Computed values

rhombohedral ZnPt₃O₈ [R3̄m] by r2SCAN+rVV10 -> PDOS(EF) of zinc 3d orbitals per eV per atom of Zn 0.091, PDOS(EF) of platinum 5d orbitals per eV per atom of Pt 0.36, PDOS(EF) of oxygen 2p orbitals per eV per atom of O 0.23
triclinic NaSn(C₂O₄)F·H₂O [P1̄] by r2SCAN+rVV10 shifted to the HSE06 gap -> long-wavelength index of refraction 1.70, ion-clamped dielectric constant 2.89, n at 589 nm 1.74, long-wavelength refractive-index anisotropy 0.241, Δn at 589 nm 0.266, Abbe value 25
monoclinic GdCrRuO₆ [Cc] by r2SCAN+U -> net magnetization 0.00 μ_B/atom
monoclinic LiSeF₅ [Cc] by DFT (r2SCAN) -> mean atoms-in-molecules (AIM) basin volume for Li 3.1 Å³, mean atoms-in-molecules (AIM) basin volume for Se 12.5 Å³, mean atoms-in-molecules (AIM) basin volume for F 16.2 Å³
C8H8O [P21/c] by r2SCAN+rVV10 -> energy above hull (E_hull) 159 meV per atom, cohesive energy of the solid 5.04 eV/atom, mass density 1.30 g/cm³
Y3FeNi8 [R-3m] by DFT (r2SCAN) -> relative change in magnetic moment per unit volumetric strain, (dM/M)/(dV/V) 1.36, bulk modulus of elasticity 138 GPa
La2NiSiI2 [P3m1] by r2SCAN with spin–orbit coupling -> valence-band spin splitting Δv 0.00 meV, valence-band spin-splitting coefficient α 0.08 eV Å, CB spin splitting 17 meV, coefficient α of the linear-in-k spin splitting in the conduction band 0.15 eV Å
tetragonal CePt₃Si [P4mm] by DFT (r2SCAN) -> PDOS(EF) of cerium 5d orbitals per eV per atom of Ce 0.71, PDOS(EF) of cerium 4f orbitals per eV per atom of Ce 1.46, PDOS(EF) of platinum 5d orbitals per eV per atom of Pt 0.28, PDOS(EF) of silicon 3p orbitals per eV per atom of Si 0.43
orthorhombic BaY₂Te₄ [Pnma] by r2SCAN+rVV10 -> formation energy from the elements -1.85 eV/atom
orthorhombic Mg₅Ir₂Cu [Pbam] by DFT (r2SCAN) -> Drude plasma energy ħΩ_p 3.73 eV, vF,rms 5.03 ×10⁵ m/s, ρ0λ product 19.8 ×10⁻¹⁶ Ω m², smallest principal plasma frequency 3.39 eV, maximum plasma frequency 4.32 eV, ρ × λ (best axis) 16.5 ×10⁻¹⁶ Ω m²
CrSn4Se8 [R-3m] by r2SCAN+rVV10 -> net magnetization 0.00 μ_B/atom
pyroxmangite (manganese metasilicate) [P1̄] by r2SCAN+U -> asymptotic Curie temperature -33 K [observed: MnSiO3 (triclinic, P-1): Curie-Weiss temperature = -45 K]
cubic antiperovskite Ca₃BiN by DFT (r2SCAN) -> mean atomic volume 23.3 A^3/atom [observed: volume = 23.36 Å³/atom (diffraction)]
monoclinic Zr₄Ti₂Sn₃C₃ [C2/c] by DFT (r2SCAN) -> nearest-neighbour bond length d(Ti–C) 2.17 Å, nearest-neighbour bond length d(Zr–C) 2.28 Å, nearest-neighbour bond length d(Ti–Sn) 3.05 Å
SrCdBiH [P4/nmm] by DFT (r2SCAN) -> formation energy from the elements -0.57 eV/atom
rhombohedral CsSbO₃ [R3̄] by hybrid DFT (HSE06) -> calculated smallest valence-to-conduction band separation at the same k-point 4.59 eV, calculated E_gap with SO coupling 4.39 eV, calculated lowest direct energy gap with spin–orbit effects 4.56 eV